Simulation summary

With PET-MAD-S 1.6+D3(BJ) (machine-learned potential), we obtain for Mg2HgZnS4 in R3m a V/N of 22.4 A^3/atom.
With PBEsol, we obtain for CuBOSe in #9 (at 3 GPa) an a-axis lattice constant of 6.672 angstrom, a lattice constant b of 8.335 angstrom, a c of 4.264 angstrom, a density of 5.759 g/cm3, an average nearest-neighbour interatomic distance of 1.800 angstrom and a shortest B–X distance (X in the first shell) of 1.405 angstrom.
With rev-vdW-DF2, we obtain for Ba2PdCuAl6 in R-3m (remark: doubtful: it includes the strain energy of another functional's geometry) a heat of formation of -0.37 eV/atom.
Calculations on KNaTl$_{2}$I$_{4}$ in #10 (-1.5% uniaxial strain along [100]) with revM11 yield a calculated minimum direct energy gap of 7.698 eV.
Calculations on HfTeH2 in R3m with HISS yield a calculated energy gap of 1.11 eV.
With r2SCAN, we obtain for BeZn2SeTeS in Cm (remark: without LO-TO splitting) a highest-frequency Γ mode without LO–TO splitting of 528 1/cm.
Calculations on MgPo in F-43m with r2SCAN yield an ε(0) of 8.4.
Calculations on brownmillerite Sr$_{2}$In$_{2}$O$_{5}$ in #46 (+0.8% uniaxial strain along [100]) with PBEsol (remark: doubtful) yield a mean high-frequency relative permittivity of 4.319 and a mean long-wavelength refractive index of 2.078.
With GAM, we obtain for SnGe$_{2}$ in #58 a V/N of 25.9 A^3/atom.
Calculations on Sc10CuAu in I4/mmm with r2SCAN yield a heat of formation of -0.17 eV/atom.
With GFN1-xTB (tight binding), we obtain for Ge$_{7}$Sn$_{3}$ in #44 a V/N of 26.5 A^3/atom.
Calculations on SiGe in #44 (-2.4% biaxial strain in the (001) plane, other dimensions held) with GW (G0W0@r²SCAN) yield a calculated minimum direct energy gap of 1.058 eV.
Calculations on TaNi$_{2}$In in #225 with MACE-MPA-0 (machine-learned potential) yield a Hill shear modulus of 56.46 GPa, an aggregate Young's modulus Y (VRH) of 152.8 GPa, a single-crystal elastic constant C11 of 206.9 GPa, a single-crystal elastic constant C12 of 156.9 GPa, a single-crystal elastic constant C44 of 96.46 GPa and a Poisson's ratio ν$_{H}$ in the Hill approximation of 0.353.
With optB88-vdW, we obtain for Mg2Cd3ZnSe6 in P-4m2 a hole effective mass m$_{h}$* harmonically averaged over directions of 0.295 m_e.
Calculations on CsRb3TlBr5 in P1 with HSE12s (remark: doubtful) yield an electron effective mass m* of 0.66 m_e.
With PET-OMat-S (machine-learned potential), we obtain for MoNiSi2 in P4/nmm a single-crystal elastic constant C44 of 113.7 GPa, a Poisson's ratio ν$_{H}$ in the Hill approximation of 0.288, an aggregate compressional wave velocity V$_{P}$ of 6.765 km/s, a polycrystalline transverse sound velocity of 3.690 km/s and an elastic Debye temperature θ$_{D}$ of 519.1 K.
Calculations on Nb$_{6}$VPt in #200 with r2SCAN yield a DOS within ~0.2 eV of E$_{F}$ of 1.234 states/eV per atom.
Calculations on Li$_{4}$SrSb$_{2}$ in #166 (+3% shear strain between [1-100] and [0001]) with r2SCAN (remark: without LO-TO splitting) yield a highest-frequency Γ mode without LO–TO splitting of 391 1/cm.
With PBEsol, we obtain for Hf2ZrGa3 in Cmmm (+0.75% biaxial strain in the (001) plane) a DOS within ~0.2 eV of E$_{F}$ of 0.669 states/eV per atom, a ΔE vs. the undeformed cell of 1.189 meV per atom and an average of the two in-plane principal stresses (tension taken as positive) of 1.332 GPa.
With PBEsol, we obtain for NbZrCGe in #187 (remark: without LO-TO splitting) a highest-frequency Γ mode without LO–TO splitting of 595 1/cm.
Calculations on PtLiKF6 in P312 with HSE06 yield a calculated energy gap of 4.99 eV.
With HSE06, we obtain for CdGe$_{2}$SeTe$_{2}$ in #156 an electron effective mass m* of 0.15 m_e.
Calculations on As$_{2}$S$_{3}$ in #62 with PET-OMat-S+D3(BJ) (machine-learned potential) yield a frequency of the lowest Γ-point optical mode (negative values denote imaginary frequencies) of 15.44 1/cm.
With HSE06, we obtain for TlMgYCl6 in P312 a bulk modulus B of 17 GPa.
Calculations on c-Zr$_{3}$N$_{4}$ in #220 with r2SCAN yield an a-axis lattice constant of 6.776 angstrom, a density of 7.038 g/cm3 and an average nearest-neighbour interatomic distance of 2.215 angstrom. Measurements on it find a = 6.74 Å (powder) and a density of 7.15 g/cm³ (cubic (c-Zr3N4)).
With r2SCAN, we obtain for BaCaBiBr in R-3m a frequency of the lowest Γ-point optical mode (negative values denote imaginary frequencies) of 39.68 1/cm, a κ$_{l}$,avg (300 K) of 1.586 W/m·K, a κ$_{lat}$ ⊥ c at 300 K of 1.533 W/m·K, a c-axis lattice thermal conductivity at 300 K of 1.693 W/m·K and a mean phonon thermal conductivity κ$_{ph}$ at 300 K, excluding phonon-isotope scattering of 1.592 W/m·K.
Calculations on MgHg$_{3}$RhNi in #12 (at 8 GPa) with r²SCAN+rVV10 yield a DOS within ~0.2 eV of E$_{F}$ of 0.395 states/eV per atom.
With PBEsol, we obtain for In3Al2N2P3 in R3m a single-crystal elastic constant C44 of 34.08 GPa, a Poisson's ratio ν$_{H}$ in the Hill approximation of 0.312, a calculated Vickers hardness (empirical relation) of 5.986 GPa, an aggregate compressional wave velocity V$_{P}$ of 5.676 km/s, a polycrystalline transverse sound velocity of 2.965 km/s and an elastic Debye temperature θ$_{D}$ of 369.3 K.
Calculations on Zn$_{2}$ScPd$_{2}$ in #12 with PET-MAD-S 1.6 (machine-learned potential) yield a frequency of the lowest Γ-point optical mode (negative values denote imaginary frequencies) of 79.58 1/cm.
Calculations on Pt5Au in P4/mmm (+1.2% biaxial strain in the (001) plane) with BEEF-vdW yield a V/N of 16.4 A^3/atom.
Calculations on Al3PSb2 in Pmm2 with PET-OMat-S (machine-learned potential) yield a heat of formation of -0.26 eV/atom.
With AM05, we obtain for AgAuSn in #107 a calculated energy gap of 0.00 eV.